Calculated properties

Calculations on V5HfC3N3 (P3m1, No. 156) with r2SCAN+SOC yield a ΔEf of -0.82 eV per atom.
Calculations on W4Nb (I4/mmm, No. 139) with PBEsol+DMFT yield a largest long-lived d-shell local moment in the paramagnetic state of 0.000 μB, a maximum instantaneous local moment of a d shell of 1.703 μB and a quasi-particle mass in units of the bare band mass of 1.017.
Calculations on Ga2Te5 (I4/m, No. 87) ((001) in-plane biaxial strain of -1.2%) with DFT (PBEsol) yield an energy relative to the unstrained structure of 1.840 meV per atom and an average in-plane normal stress (+ tensile, − compressive) of -0.699 GPa.
With DFT (PBEsol), we obtain for Hf3Nb5Ru4 (I4/mmm) a ΔEf of -0.24 eV per atom.
With r2SCAN meta-GGA, we obtain for Ir7In (Fm-3m) a calculated band-gap energy of 0.00 eV.
With r2SCAN meta-GGA, we obtain for In6NP4As (P3m1, No. 156) (at 2 gigapascals) a ΔV/V0 of -2.638 %.
Calculations on Y10PN (P2/m) with r2SCAN meta-GGA yield a lowest zone-center optical phonon frequency (negative if imaginary) of 31.26 cm-1.
Calculations on Ir2CaBaN2 (P-4m2, No. 115) with rev-vdW-DF2 yield a N(E) within ~0.2 eV of EF of 0.321 states/eV per atom.
Calculations on NbW (Fd-3m) (-3% uniaxial strain along [001], other dimensions held) with PET-OMat-S (machine-learned potential) yield an energy relative to the unstrained structure of 17.35 meV per atom and an axial stress under uniaxial loading (tensile positive) of -11.30 GPa.
With vdW-DF-cx, we obtain for RhIrY2 (Fm-3m, No. 225) (remark: doubtful: it includes the strain energy of another functional's geometry) a ΔEf of -0.86 eV per atom.
Measurements on AlRu (Pm-3m) find a volume of 13.39 Å³/atom (diffraction). Calculations on AlRu (P213, No. 198) with r2SCAN+SOC yield a mean atomic volume of 13.8 Å³/atom.
With PET-OMat-S+D3(BJ) (machine-learned potential), we obtain for ZnCu2SiSe2Te2 (Fmm2, No. 42) (remark: without LO-TO splitting) a highest optical phonon frequency at Γ of 373 cm-1.
With PET-MAD-S 1.6 (machine-learned potential), we obtain for Ba2ZrPbO6 (I4/m) (remark: without LO-TO splitting) a highest optical phonon frequency at Γ of 731 cm-1.
Calculations on Zn5Pt (P2/m, No. 10) with r2SCAN+SOC yield a N(E) within ~0.4 eV of EF of 0.243 states/eV per atom.
With HSE06+D3(BJ), we obtain for HfPtSSe3 (P3m1) a mean atomic volume of 21.4 Å³/atom.
With PET-OMat-S (machine-learned potential), we obtain for ordered Cd0.6Zn0.4Te (R3m, No. 160) (ε = +3% along [11-20], all other strain components zero) (remark: without LO-TO splitting) a highest optical phonon frequency at Γ of 171 cm-1.
Calculations on Zn3PbTeSe3 (Pm, No. 6) with DFT-LDA yield a mean atomic volume of 25.1 Å³/atom.
Calculations on Sr2SbCl (R-3m, No. 166) with AM05 yield a mean atomic volume of 33.8 Å³/atom.
Calculations on Cd5SnS4Se2 (P-3m1) with r2SCAN meta-GGA yield a ΔEf of -0.66 eV per atom.
Calculations on La2AsS (P4/mmm, No. 123) with N12 yield a N(E) within ~0.2 eV of EF of 0.489 states/eV per atom, a Fermi velocity averaged over the Fermi surface of 5.163 10⁵ m/s, an arithmetic mean of the Voigt and Reuss shear moduli of 42.22 GPa, a VRH-averaged elastic modulus E of 106.7 GPa, an elastic tensor component C11 of 127.2 GPa and an elastic tensor component C12 of 73.62 GPa.
With DFT (PBEsol), we obtain for Sr3SSe2 (P-3m1) (at 0.5 GPa) (remark: without LO-TO splitting) a highest optical phonon frequency at Γ of 234 cm-1.
With HSE06 hybrid DFT, we obtain for Zr4InGeN2 (P-6m2) a N(E) within ~0.2 eV of EF of 0.334 states/eV per atom.
With TM, we obtain for Ni6SiSb (P4/mmm, No. 123) a ΔEf of -0.38 eV per atom.
Calculations on VNi5 (P-62m) with DFT (PBEsol) yield a mean atomic volume of 10.6 Å³/atom.
With r2SCAN meta-GGA, we obtain for Ti2NbAl3 (Cmmm) a lowest zone-center optical phonon frequency (negative if imaginary) of 218.7 cm-1.
With r2SCAN+D3(BJ), we obtain for Cu3As (Pm-3m, No. 221) an optical anisotropy Δn (ne − no) of 0.000.
With HSE06 hybrid DFT, we obtain for Cd3Zn4Se7 (R3m) (+2% biaxial strain in the (0001) plane, other dimensions held) a calculated direct gap Eg,dir of 1.656 eV, an energy relative to the unstrained structure of 7.807 meV per atom and an average in-plane normal stress (+ tensile, − compressive) of 2.341 GPa.
Calculations on CsCl-type AlIr ((110) in-plane biaxial strain of +0.75%) with M06-SX yield a mean atomic volume of 13.4 Å³/atom.
Calculations on AgAuSrBa (F-43m, No. 216) with r2SCAN meta-GGA yield an electron-phonon coupling strength λ of 0.455 and a mean free path le of conduction electrons at 300 K of 5.761 nm.
With HSE12s, we obtain for RuMoV2 (P4/mmm, No. 123) a calculated band-gap energy of 0.00 eV.
With r2SCAN-L, we obtain for ordered Ti0.5Hf0.5C (R-3m, No. 166) an out-of-plane (c-axis) ρλ product of 23.92 10⁻¹⁶ Ω m².
With DFT (PBEsol), we obtain for AgAu2In (P4/mmm) a ΔEf of -0.14 eV per atom.